Y₃RuGa₃Ge₂ (P6̄2m, hexagonal) was studied in HSE06, where its volume equals 20 Å³/atom.
Within PBEsol, Pb₃Mg₃S₂Se₄ (P3̄m1, trigonal) is found to have a volume of 23 Å³/atom.
Within PET-MAD-S 1.6 (machine-learned potential), In₆N₃As₂Sb (Cm, monoclinic) is found to have a volume of 22 Å³/atom.
Within PBEsol, HfCuIn (P6̄2m, hexagonal) ((0001) plane strained biaxially by +1.5%) is found to have a volume of 18 Å³/atom.
Within AM05, Zr₂Ni₃Cu₃ (R32, rhombohedral) is found to have a volume of 13 Å³/atom.
Sc₅Ga₃N₈ (P2/m, monoclinic) was studied in PBEsol, where its volume equals 11 Å³/atom.
AgAlSiTe2Se2 (C2) (C2 order with 33% unlike pairs) was studied in PBEsol, where its volume equals 27 Å³/atom.
Ge7Si2C (R3m) (at 3 GPa) was studied in PBEsol, where its volume equals 19 Å³/atom.
MgMnCoPt (P-43m) was studied in MACE-MPA-0 (machine-learned potential), where its volume equals 14 Å³/atom.
AgLiCdSiSe₄ (I4̄, tetragonal) was studied in r2SCAN, where its volume equals 25 Å³/atom.
Within r2SCAN, Li₅NI₂ (Immm, orthorhombic) is found to have a volume of 20 Å³/atom.
Within PET-OMat-S (machine-learned potential), NaPrRuH₆ (P4/nmm, tetragonal) is found to have a volume of 11 Å³/atom.
GaAl₅As₆ (Pmm2, orthorhombic) ((001) plane strained biaxially by -1.2%) was studied in LDA, where its volume equals 22 Å³/atom.
NpH₂ (neptunium dihydride) (Fm3̄m, cubic) was studied in rVV10 (remark: not the ground state), where its volume equals 12 Å³/atom.
Within rVV10, Zr₄Ti₄CuAg₃ (I4mm, tetragonal) is found to have a volume of 19 Å³/atom.
Within LDA, Au₃Cd (I4/mmm, tetragonal) (uniaxial strain ∥ [110]: +1%) is found to have a volume of 17 Å³/atom. Experimentally, unstrained Au3Cd (P4/mmm) has a volume of 17.46 Å³/atom (diffraction).